Calculated properties

SnGeSb4Te8 (Pm), 2D form, 1-layer; HSE06+D3(BJ) (remark: doubtful); ionisation energy 5.49 eV
Mn3Pt (Pm-3m); r2SCAN; near-Fermi-level density of states (DOS, window half-width ≈ 0.2 eV) 0.751 states/eV per atom; average Fermi velocity 3.403 10⁵ m/s; spin polarization near the Fermi level -60.76 %; largest single-site spin moment (m_max) 4.024 μ_B; vs measured: ordered moment 3 μB (for Mn, give or take 0.3, at 77 K, by neutron diffraction, on a powder)
V2WCr3 (Cmmm), (100) surface, t_film = 4.1 Å; HSE06; calculated bandgap energy 0.00 eV
HfNb3C2N2 (Cm); PET-MAD-S 1.6 (machine-learned potential); B_0 259 GPa
Bi3SbS3Te3 (Cm), neutral interstitial copper atom (Cu_i), 30-atom cell, chemical potentials of the pure elements; r2SCAN+D3(BJ); formation energy E_f 1.18 eV
Ba4Zn2In (R-3m), (10-11) surface, t_film = 9.8 Å; r2SCAN+SOC; γ_surf 0.29 J/m²
K2PdF3Cl (Amm2), substitutional indium impurity at the palladium site (InPd), site fraction 1/4; r2SCAN; substitutional energy -2.21 eV
Cu2ZrS3 (P2_1/m), 2D form, 1-layer; HSE06+D3; nearest-neighbor distance averaged over all atoms 2.340 angstrom; thickness between the outermost atoms 3.119 angstrom; lattice constant a 3.636 angstrom; unit cell dimension b 11.01 angstrom
La3MnGaSe7 (P6_3); HSE06 (remark: not the ground state); calculated largest E_g near the Fermi energy 2.493 eV; calculated electronic gap between occupied and empty levels 2.493 eV; largest single-site spin moment (m_max) 4.564 μ_B
YHfSb, thin (100)-oriented layer, approximately 8 Å thick, indexed in the ordered unit cell, with Gd on the outermost Y sites; HSE06; magnetization M 1.38 μB/atom
Pt2B (P6_3/mmc), substitutional gallium impurity at the platinum site (GaPt), site fraction 1/16; LAK; near-Fermi-level density of states (DOS, window half-width ≈ 0.4 eV) 0.373 states/eV per atom
LaNi4In6 (I-42m); PET-OMat-S (machine-learned potential) (remark: without LO-TO splitting); highest Γ-point phonon frequency 240 cm-1